Computed values

compound & symmetry & case & theory & remark & computed electronic band gap [eV] & experimental value \\
\hline
Cd2AlAsN4 & Pmn2_1 & - & DFT-PBEsol & - & 0.71 & - \\
Li3AuCl4 & R3m & - & r2SCAN50+SOC & - & 5.87 & - \\
scheelite-type BaMoO4 & I41/a & +0.75% biaxial strain in the (001) plane & hybrid DFT (HSE06) & - & 5.57 & unstrained BaMoO4 (scheelite, I41/a): optical gap 4.47 eV (powder, ball-milled 30 min at 850 rpm, crystallite size 27 nm, UV-Vis absorption) \\
In2GaP3 & P3m1 & -1.5% biaxial strain in the (0001) plane & GLLB-SC & - & 1.36 & - \\
Sc3PtO & Pm-3m & - & WC & - & 0.00 & - \\
Fr2RbBiF6 & Fm-3m & - & hybrid DFT (HSE06) & - & 5.93 & - \\
HfSi2GeO8 & Cmm2 & - & DFT (LDA) & - & 2.64 & - \\
HfTaNbCu & F-43m & on the lattice of HfTaNbIr & hybrid DFT (HSE06) & - & 0.00 & - \\
CsCdTlCl6 & P312 & - & DSH & - & 5.82 & - \\
Sc3Pd2Ni & P4/mmm & -3% uniaxial strain along [110] & hybrid DFT (HSE06) & - & 0.00 & - \\
chalcopyrite ZnSnP2 & I-42d & +1.6% uniaxial strain along [001], other dimensions held & hybrid DFT (HSE06) & - & 1.55 & unstrained ZnSnP2 (chalcopyrite, I-42d): band gap 1.45 eV \\
FePd2Cu & P4/mmm & +1.5% uniaxial strain along [001], other dimensions held & HISS & doubtful: it relaxed to a cell whose proportions differ from the given one's by over 8% & 0.00 & - \\
RbPdO6Br & P312 & on the lattice of CsPdO6Br & DD-RSH-CAM & - & 4.95 & - \\
CdSrMgMoO6 & F-43m & - & DFT (r2SCAN) & - & 0.95 & - \\
KLiCu2Br4 & I222 & +0.5% uniaxial strain along [010] & hybrid DFT (HSE06) & - & 3.46 & - \\
PdRhIn2 & P4/mmm & - & hybrid DFT (HSE06) & - & 0.00 & - \\
Ti2Pd2GeSi & R3m & - & HSE12s & - & 0.83 & - \\
NiAl2 & P-3m1 & - & hybrid DFT (HSE06) & - & 0.00 & - \\
CdIn2SnO6 & R3 & +3% uniaxial strain along [1-100], other dimensions held & DFT (r2SCAN) & - & 1.40 & - \\
Ca2VAsO7 & Cm & -0.5% uniaxial strain along [100] & DD-r2SCANH & - & 7.00 & - \\
Sc2HfN2 & Immm & - & OFR2 & - & 0.00 & - \\
RbZnP & P6_3/mmc & on the lattice of KZnP & WC & - & 0.86 & - \\
CaO4Br2 & Ccce & - & HSE06+D3 & - & 3.68 & - \\
LiO & P-62m & at 6 GPa & hybrid DFT (HSE06) & - & 4.08 & LiO (P63/mmc) at ambient pressure: optical gap 3.0 eV (powder, 295 K, UV/Vis diffuse reflectance) \\